r2SCAN+D3(BJ) run on PtNb2Se6 (C2/m) finished: V/N = 22 Å³/atom
DFT-PBEsol run on MnHfSb2 (P-3m1) finished: V/N = 21 Å³/atom
DFT-r2SCAN run on AlWTiHf2N5 (Imm2), -1% uniaxial deformation along [010] finished: V/N = 10 Å³/atom
PET-OMat-S (machine-learned potential) run on In5Ga2PSb6 (R3m) finished: V/N = 33 Å³/atom
SevenNet-l3i5+D3(BJ) (machine-learned potential) run on C10H8N2O2Te (P-1) (remark: doubtful: it relaxed to a cell whose proportions differ from the given one's by over 8%) finished: V/N = 11 Å³/atom
DFT-r2SCAN run on ordered Y2Si2.5Ge0.5 (C2/m), -0.5% uniaxial deformation along [001] finished: V/N = 20 Å³/atom
EAM (force field) run on MoAu5 (P-62m) finished: V/N = 17 Å³/atom
SevenNet-l3i5+D3(BJ) (machine-learned potential) run on dehydroxylated pyrophyllite (Al2Si4O11) (P-1) finished: V/N = 13 Å³/atom [lab value: volume 13.02 Å³/atom (diffraction)]
r2SCAN+rVV10 run on AlB2N3 (Cm), at 3 GPa finished: V/N = 9 Å³/atom
DFT-HSE06 run on Ta3Nb3Pt2 (Pmm2) finished: V/N = 17 Å³/atom
DFT-r2SCAN run on ZrSeS (P-4m2), +1% uniaxial deformation along [100] finished: V/N = 25 Å³/atom
DFT-PBEsol run on Ni2AuAgPb4 (P2/m) finished: V/N = 21 Å³/atom